Computed values

[r2SCANh] TiPbRa₂O₆ (Fm3̄m): net magnetic moment μ = 0.0 μB/atom
[r2SCAN] Zn₆Cd₂Rh₉Ba₂ (R3̄m): calculated band gap Eg = 0.0 eV
[HSE06] KC₂N₃ (P6̄2m): calculated band gap Eg = 3.6 eV
[PBE] WSBr₄ (P1̄): net magnetic moment μ = 0.0 μB/atom
[r2SCAN+rVV10] InZrTe2 (R-3m): volume = 29 Å³/atom
[r2SCAN] Tl2CO3 (Cmc21): volumetric mass density = 7.18 g cm⁻³, energy relative to the most stable decomposition products = 48 meV per atom, cohesive energy of the solid = 4.56 eV atom⁻¹ [experiment: Tl2CO3 (monoclinic, C2/m): density = 7.11 g/cm³ (298 K)]
[r2SCAN] arsenopyrite-type FeAsSe: volumetric mass density = 7.13 g cm⁻³, cohesive energy of the solid = 3.58 eV atom⁻¹, total DOS at the Fermi energy = 0.10 per eV per atom [experiment: density = 7.24 g/cm³ (arsenopyrite type, 298 K, X-ray density)]
[r2SCAN] NiGd₃Ge₂ (Pnma): heat of formation = -0.8 eV atom⁻¹
[r2SCAN] OsMoB (Pnma): net magnetic moment μ = 0.0 μB/atom
[r2SCAN+U] CoLiPO₄ (Cc): largest atom-resolved magnetic moment = 2.54 μ_B, volume magnetization μ0M = 0.00 T, min(E_non-FM) − EFM = -1 meV per magnetic atom [experiment: CoLiPO4 (olivine, Pnma): ordered moment = 3.35 μB (for Co); CoLiPO4 (olivine, orthorhombic, Pnma): saturation moment per atom = 0.5143 μB (along b, pulsed-field magnetization)]
[HSEsol] CdMg₄S₅ (I4/m): calculated smallest direct gap = 3.25 eV, volumetric mass density = 3.46 g cm⁻³, energy relative to the most stable decomposition products = 32 meV per atom
[the learned potential PET-MAD, at its own relaxed structure and not DFT's] Ba3PtSn (Pnma): volume V after geometry optimisation with a machine-learned force field = 40.52 Å³/atom, formation energy from a machine learning potential at its own optimized geometries = -0.792 eV atom⁻¹, ΔE_MLIP vs. competing phases (all phases MLIP-relaxed) = 64 meV per atom
[r2SCAN] Zr2V3Ni (P63/mmc): volume = 16 Å³/atom
[r2SCAN+rVV10] LaBa₂CsS₄ (Cmmm): net magnetic moment μ = 0.0 μB/atom
[PBE] beta1-InMg₃: volumetric mass density = 3.42 g cm⁻³, energy relative to the most stable decomposition products = -16 meV per atom, cohesive energy of the solid = 1.79 eV atom⁻¹, total DOS at the Fermi energy = 0.43 per eV per atom
[PBE] GaNbTi₂ (F4̄3m): largest atom-resolved magnetic moment = 0.87 μ_B, volume magnetization μ0M = 0.29 T, magnitude of the spin polarization at the Fermi level = 18 %, min(E_non-FM) − EFM = 30 meV per magnetic atom
[PBE] Sn₂Ir₂RuTi₂ (R3m): volumetric mass density = 11.12 g cm⁻³, energy relative to the most stable decomposition products = -54 meV per atom, cohesive energy of the solid = 6.11 eV atom⁻¹
[r2SCAN] K5IO6 (C2/m): heat of formation = -1.4 eV atom⁻¹
[r2SCAN] CoTaZrB₆ (Pmma): incompressibility = 280 GPa
[r2SCAN+D4] S₅Cl₆O₄ (C2): volume = 22 Å³/atom
[r2SCAN+U] Rb2CrCl4 (Cmce) (remark: the magnetic order is undecided): largest atom-resolved magnetic moment = 3.47 μ_B, volume magnetization μ0M = 0.22 T, min(E_non-FM) − EFM = 0.0 meV per magnetic atom [experiment: Rb2CrCl4 (K2NiF4 type, I4/mmm): ordered moment = 3.8 μB (for Cr, 4.3 K, neutron scattering); Rb2CrCl4 (phase not stated): saturation magnetisation = 0.227 T]
[r2SCAN] RbGeH3 (P21/m): ion-clamped dielectric constant (r²SCAN) = 3.29
[r2SCAN+rVV10] Lu₂O₅Se (Cc): heat of formation = -2.7 eV atom⁻¹
[r2SCAN+rVV10] Na3AlAs2 (Ibam): net magnetic moment μ = 0.0 μB/atom